Simulation summary

Q: What does r2SCAN+SOC give for Rb4Na2PAs (P-6m2)?
A: The electron effective mass m* is 0.15 mₑ.

Q: What does PBEsol give for MnFe$_2$Pt$_3$ (P2/m) (remark: not the ground state)?
A: The formation energy from the elements is -0.2 eV atom⁻¹.

Q: What does PBEsol give for Sr$_4$SbTe$_2$Cl (I4/mmm) (under biaxial strain of +2.4% in the (100) plane, other dimensions fixed) (remark: doubtful)?
A: The mean high-frequency relative permittivity is 6.336 and the polarization-averaged long-wavelength refractive index is 2.517.

Q: What does r2SCAN give for HfNbMo (Imma)?
A: The EPC constant λ is 0.437 and the electron mean free path at room temperature is 4.942 nm.

Q: What does r2SCAN+rVV10 give for AlSnTe$_3$ (P$\bar{3}$1m) (biaxially strained by -1% in the (0001) plane)?
A: The computed E$_{gap}$ is 0.9 eV.

Task: estimate the sX-LDA result for Al$_3$PAs$_2$ (P6$_3$mc) (-2% [1$\bar{1}$00] uniaxial strain).
Answer: computed E$_{gap}$ 1.7 eV

Q: What does HSE12 give for MoCo$_2$NiAl$_2$ (I4mm) (remark: doubtful: it relaxed to a cell whose proportions differ from the given one's by over 8%)?
A: The average DOS within approximately ±0.4 eV of the Fermi level is 0.254 states/eV per atom, the spin polarization near the Fermi level is -3.91 %, the maximum local spin moment is 1.868 Bohr magnetons and the mixing enthalpy with respect to P4/mmm MoNi$_3$Al$_2$ and P4/mmm MoCo$_3$Al$_2$ is -279.9 meV per atom.

Task: estimate the HSE12s result for 1T-vanadium(IV) telluride (P$\bar{3}$m1) (+6.75% [1$\bar{1}$00]/[11$\bar{2}$0] shear strain).
Answer: computed E$_{gap}$ 0.0 eV

Q: What does HSE06 give for MgLaCu$_2$ (Fm$\bar{3}$m) (biaxially strained by +2.4% in the (111) plane) (remark: without LO-TO splitting)?
A: The maximum zone-center phonon frequency (no LO-TO splitting) is 226 1/cm.

Q: What does HSE06+D3(BJ) give for Al$_2$Sn$_2$Si$_2$O$_{11}$ (P$\bar{1}$)?
A: The volume is 14 A^3/atom.

Q: What does r2SCAN+rVV10 give for GeSn$_2$S$_2$Se$_4$ (P3m1) (remark: without LO-TO splitting)?
A: The maximum zone-center phonon frequency (no LO-TO splitting) is 346 1/cm.

Task: estimate the r2SCAN+D3(BJ) result for lanthanum(II) bromide (LaBr$_2$) (R3m) (biaxially strained by +1.2% in the (0001) plane).
Answer: lowest Γ-point phonon frequency excluding acoustic modes (imaginary reported as negative) 71.95 1/cm

Task: estimate the HSE06 result for NbAgNi$_4$ (F$\bar{4}$3m) (remark: without LO-TO splitting).
Answer: maximum zone-center phonon frequency (no LO-TO splitting) 399 1/cm

Q: What does HSE06 give for Ca4Ru (Pm-3m) (remark: without LO-TO splitting)?
A: The maximum zone-center phonon frequency (no LO-TO splitting) is 203 1/cm.

Q: What does SevenNet-0+D3(BJ) (machine-learned potential) give for GaSeF (P2$_1$/m)?
A: The lowest Γ-point phonon frequency excluding acoustic modes (imaginary reported as negative) is 70.95 1/cm.

In the lab, In2S3 (R-3c) at ambient pressure shows a volume of 21.83 Å³/atom (diffraction).
Task: estimate the PET-MAD-S 1.6 (machine-learned potential) result for ε-diindium trisulfide (4 GPa).
Answer: volume 21 A^3/atom